- Fe5Co4Pd (space group P4/mmm), -1% biaxial strain in the (001) plane: GGA-PBE strain perpendicular to the (001) plane 1.371 %
- Hg2SeTe (space group P-4m2), on the lattice of Cd2SeTe: GGA-PBEsol mean nearest-neighbour (NN) spacing 2.698 Å, average nearest-neighbor distance at the 4-coordinate Hg site 2.726 Å
- In5Sb4Bi (space group R3m), +2.4% (0001) biaxial strain: PBE+D3(BJ) strain-induced change in total energy 10.35 meV per atom, mean in-plane normal stress in the tension-positive convention 1.800 GPa
- TiTaGe4 (space group F222): MACE-MPA-0 (machine-learned potential) volume 16 A^3/atom
- Ni3Pt (space group Pm-3m), with the lattice vectors of Ni3Fe: DFT-LDA (remark: doubtful) Fermi velocity averaged over the Fermi surface 2.385 10⁵ m/s
- InAl2AsSb2 (space group P3m1): MS2 calculated VBM–CBM gap 0.2 eV
- Hf3ZrO8 (space group P1), -1.5% (001) biaxial strain: r2SCAN meta-GGA (remark: doubtful) average electron effective mass 1.65 m₀
- Fe3Se4 (space group C2/m), (010)-layered antiferromagnetic order: GGA-PBEsol net spin moment 0.0 μ_B/atom [expt.: Fe3Se4 (C2/m): saturation moment per atom = 0.1671 μB (powder, experimental value quoted from Tewari 2020)]
- Rh2O3(III)-type In2O3, under biaxial strain of +3% in the (001) plane, other dimensions fixed: PET-MAD-S 1.6 (machine-learned potential) strain-induced change in total energy 24.98 meV per atom, mean in-plane normal stress in the tension-positive convention 9.854 GPa
- δ′-Ti2N: GGA-PBE calculated VBM–CBM gap 0.0 eV
- SiSn (space group P63mc): SevenNet-l3i5 (machine-learned potential) elastic stiffness constant C44 23.83 GPa, ν (Hill average) 0.275, empirically estimated Vickers hardness 3.995 GPa, longitudinal wave speed cL in a polycrystal 4.444 km s⁻¹, speed of sound (shear waves, polycrystal) 2.475 km s⁻¹, θD from the mean sound velocity 269.5 K
- Ba4Hf3ZrO10S2 (space group P4mm), +1% biaxial strain in the (001) plane: MACE-MPA-0 (machine-learned potential) strain-induced change in total energy 2.925 meV per atom, mean in-plane normal stress in the tension-positive convention 2.742 GPa
- GeC (space group P3m1), -3% biaxial strain in the (0001) plane: PBEsol+D3(BJ) average electron effective mass 0.69 m₀
- MgSiSb2 (space group R3m): DFT-LDA volume 30 A^3/atom
- Ta3Ru3Ge2Si (space group P-6): GGA-PBE density of states at the Fermi level 0.712 states/eV per atom
- BaCoPtAs2 (space group I-4m2): GGA-PBEsol (remark: not the ground state) density of states within about 0.2 eV of the Fermi energy 0.709 states/eV per atom, spin polarization P close to the Fermi level 8.19 %, largest atomic spin magnetic moment 0.969 μB